Formula	Symmetry	System	Functional	Remark	Result	measured
Hf3Si3N8	R-3m	-	GGA-PBE	doubtful: it includes the strain energy of another functional's geometry	formation energy per atom -1.11 eV/atom	-
RbAu4Ga6 intermetallic	P-6m2	-	PET-OMat-S (machine-learned potential)	-	modulus of rigidity (Hill average) 22.45 GPa; modulus of elasticity (Hill average) 60.03 GPa; C11 92.41 GPa; C12 47.32 GPa; C13 49.85 GPa; C33 75.75 GPa	-
GeSiO4	P6_3	ε_[0001] = +3%, uniaxial	PET-OMAD-S (machine-learned potential)	-	E(ε) − E(0) 7.932 meV atom⁻¹; applied uniaxial stress (σ > 0 for tension) 5.242 GPa	-
rock-salt ZnTe	Fm-3m	-	r²SCAN	-	volume per atom 23.6 Å3/atom	ZnTe (F-43m): volume = 28.22 Å³/atom (diffraction)
HfTi3O8	C222	+1.5% biaxial strain in the (100) plane	GGA-PBEsol	-	calculated electronic band gap 2.30 eV	-
RbAgO	I4/mmm	-0.5% biaxial strain in the (001) plane	HSE06@PBE	-	calculated electronic band gap 3.00 eV	-
ZrNiSn (zirconium nickel tin)	P-62m	-	GGA-PBE	-	ρ_calc 8.196 g cm⁻³; mean nearest-neighbour distance 2.655 Å; lattice parameter a 6.923 Å; c lattice constant 3.933 Å; mean Sn-site bond distance (CN = 12) 2.960 Å	ZrNiSn (MgAgAs type, F-43m): density = 7.81 g/cm³ (X-ray density, X-ray powder diffraction)
barium strontium niobium oxide (BaSr2Nb3O9)	P4/mmm	-	SevenNet-0 (machine-learned potential)	-	bulk modulus 170 GPa	-